DFT (r2SCAN) predicts that NaLiAuF6 (space group P-31c) (in the NaLiCuF6 lattice) (remark: doubtful: the average over energy may be far from the value at the Fermi level itself, and can even change the other way) has a density of states within about 0.4 eV of the Fermi level of 0.609 states/eV per atom.
PET-OMAD-S (machine-learned potential) gives Hf2SiGe (space group Pmmm) a bulk modulus of 124 GPa.
DFT (r2SCAN) gives LaCu2BiO2S2 (space group Cmm2) an energy of formation of -1.56 eV/atom.
In the lab, Mg2GeO4 (spinel, Fd-3m) shows an optical gap of 5.1 eV (film, spectroscopic ellipsometry). HSEsol gives magnesium orthogermanate (space group Fd-3m) a calculated band gap of 5.35 eV.
DFT (r2SCAN) predicts that BaMg5Ga2 (space group Immm) (remark: doubtful: it includes the strain energy of another functional's geometry) has an energy of formation of -0.26 eV/atom.
DFT (r2SCAN) gives TaIrCo4 (space group F-43m) (biaxially strained by +0.75% in the (001) plane) (remark: doubtful) an orbital moment of the most magnetic element of 0.068 μB, an energy relative to the unstrained cell of 1.419 meV/atom and a mean in-plane stress, positive in tension of 2.656 GPa.
DFT-PBEsol gives BaTaO3 (space group Pm-3m) a volume of 13.6 Å³/atom.
Measurements on SiC (P3m1) at ambient pressure find a volume of 10.34 Å³/atom (diffraction). MEAM (force field) predicts that 33R-carborundum (under 12 GPa) has a volume of 9.9 Å³/atom.
GFN1-xTB (tight binding) gives W3SeS (space group Cmcm) a density of states within about 0.2 eV of the Fermi level of 0.623 states/eV per atom.
DFT (r2SCAN) predicts that NaBaCdAs (space group P4/nmm) (on the lattice of NaBaCdSb) (remark: doubtful) has a density of states within about 0.2 eV of the Fermi level of 0.562 states/eV per atom.
MACE-MPA-0 (machine-learned potential) predicts that CoIrAl2Cu2 (space group C2/m) has a volume of 12.8 Å³/atom.
TPSS predicts that LaZnNb2O7Cl (space group P4/mmm) has a calculated smallest direct gap of 1.957 eV.
hybrid DFT (HSE06) predicts that Al3BP4 (space group Amm2) has a density of 2.470 g/cm³, a mean distance to the nearest neighbour of 2.180 Å, a lattice constant a of 3.685 Å, a lattice constant b of 7.430 Å, a lattice constant c of 10.59 Å and a mean distance from the Al site to its 4 nearest neighbours of 2.337 Å.
DFT-PBEsol gives CuAgAl2S3Te (space group P1) (ordered P1 structure with 50% unlike-atom pairs) a calculated band gap of 0.68 eV.
DFT (LDA) predicts that Sb2S2Se (space group R-3m) has a volume of 23.7 Å³/atom.
DFT-PBEsol gives La2Ru3Pd4 (space group Fmmm) an energy of formation of -0.30 eV/atom.
DFT (r2SCAN) predicts that In6Al3GaP10 (space group Pm) (-3% biaxial strain in the (100) plane) has a volume of 22.6 Å³/atom.
As measured, ZnAs2 (P21/c) has a volume of 23.29 Å³/atom (diffraction). DFT (r2SCAN) predicts that zinc diarsenide (space group I4122) has a volume of 21.5 Å³/atom.
DFT-PBEsol gives V11Co (space group Immm) (-1.2% uniaxial strain parallel to [001]) a density of states within about 0.4 eV of the Fermi level of 1.250 states/eV per atom, an energy relative to the unstrained cell of 0.398 meV/atom and a uniaxial stress, positive in tension of -1.255 GPa.
DFT-PBEsol predicts that ScPdGa (space group P-6m2) (remark: without LO-TO splitting) has a top optical phonon of 233 cm-1.
HISS+SOC predicts that LaIrAg (space group Imma) has a calculated band gap of 0.00 eV.
DFT-PBEsol gives HfZr4C4As (space group I4/mmm) a calculated band gap of 0.00 eV.
DFT-PBEsol gives Pb4SnS4Te (space group I4mm) a hole mass (harmonic mean over directions) of 0.345 m_e.
SevenNet-0 (machine-learned potential) gives YAg5 (space group C2/m) a bulk modulus of 73 GPa.
MACE-MPA-0 (machine-learned potential) predicts that Pb2Sn2MgS5 (space group R3m) has an energy of formation of -0.62 eV/atom.
r²SCAN+rVV10 predicts that CI2Se4 (space group Pna21) (under 4 GPa) has a hole mass (harmonic mean over directions) of 1.440 m_e.
r²SCAN+D3(BJ) predicts that Hf2Zr2Se7Te (space group Cm) (+1% uniaxial strain parallel to [001]) has a longest distance from Zr to its first shell of neighbours of 2.895 Å and a mean transverse strain of -0.188 %.
DFT-PBEsol predicts that Ba2Mo2CO5 (space group P4/mmm) has an elastic constant C33 of 324.4 GPa, an elastic constant C44 of 101.9 GPa, a Poisson's ratio (Hill average) of 0.253, a longitudinal speed of sound in a polycrystal of 6.916 km/s, a transverse speed of sound in a polycrystal of 3.977 km/s and an elastic Debye temperature of 557.2 K.
hybrid DFT (HSE06) predicts that Zr4Pd4In2BiSb (space group I-4) (biaxially strained by +1% in the (001) plane) has a calculated band gap of 0.60 eV.
HSE06+BSE gives CmCl3 (space group P63/m) (+3.6% shear strain between [11-20] and [1-100]) (remark: doubtful) a binding energy of the lowest direct exciton of 1.010 eV, an energy of the lowest bright exciton of 4.849 eV and a refractive index at 589 nm with excitons of 2.018.
revM11 predicts that Cs2NaSbO4 (space group I-4) (under 2 GPa) has a calculated band gap of 9.94 eV.
SOGGA predicts that ordered Sn0.375Si0.625C (space group P3m1) (under 0.5 GPa) has a calculated band gap of 0.00 eV.